Calculated properties

* HoFeCo (No. 74): DFT-r2SCAN (remark: 4f moments left out) maximum atomic magnetic moment μ_max 2.66 μ_B, magnetization 0.78 T, absolute spin polarisation at the Fermi level 39 %, energy of the lowest non-ferromagnetic order relative to the ferromagnetic state 109 meV per magnetic atom
* Mn4Ta2O9 (No. 165): DFT-r2SCAN maximum atomic magnetic moment μ_max 4.14 μ_B, magnetization 0.00 T, energy of the lowest non-ferromagnetic order relative to the ferromagnetic state -65 meV per magnetic atom [experimental value: ordered moment = 4.8 μB (trigonal corundum-derived, for Mn, 1 K, powder neutron diffraction)]
* CrTi2O5 (P-1): r2SCAN+U maximum atomic magnetic moment μ_max 2.44 μ_B, magnetization 0.00 T, energy of the lowest non-ferromagnetic order relative to the ferromagnetic state -12 meV per magnetic atom
* Zr2PtAl3 (P63/mmc): DFT-r2SCAN (remark: the magnetic order is undecided) maximum atomic magnetic moment μ_max 0.30 μ_B, magnetization 0.00 T, absolute spin polarisation at the Fermi level 0.00 %, energy of the lowest non-ferromagnetic order relative to the ferromagnetic state -4 meV per magnetic atom
* Fe4CoGe (P4/mmm): DFT-r2SCAN (remark: the magnetic order is undecided) maximum atomic magnetic moment μ_max 2.98 μ_B, magnetization 1.99 T, absolute spin polarisation at the Fermi level 31 %, energy of the lowest non-ferromagnetic order relative to the ferromagnetic state 2 meV per magnetic atom
* Ba2CrTaO6 (No. 194): DFT-r2SCAN maximum atomic magnetic moment μ_max 2.29 μ_B, magnetization 0.00 T, energy of the lowest non-ferromagnetic order relative to the ferromagnetic state -77 meV per magnetic atom
* Mn3Co4Sn (No. 139): DFT-r2SCAN maximum atomic magnetic moment μ_max 3.38 μ_B, magnetization 1.55 T, absolute spin polarisation at the Fermi level 83 %, energy of the lowest non-ferromagnetic order relative to the ferromagnetic state 42 meV per magnetic atom
* Er9Fe10Ge10 (No. 71): DFT-r2SCAN (remark: 4f moments left out) maximum atomic magnetic moment μ_max 2.79 μ_B, magnetization 0.00 T, absolute spin polarisation at the Fermi level 0.00 %, energy of the lowest non-ferromagnetic order relative to the ferromagnetic state -57 meV per magnetic atom